Calculations on BiCuOSe [P4/nmm] with r2SCAN+D4 yield a unit-cell edge length a of 3.904 Å and a lattice parameter c of 8.967 Å. Experiment gives it a = 3.927, c = 8.928 Å (tetragonal ZrCuSiAs type, ceramic, 300 K, powder XRD).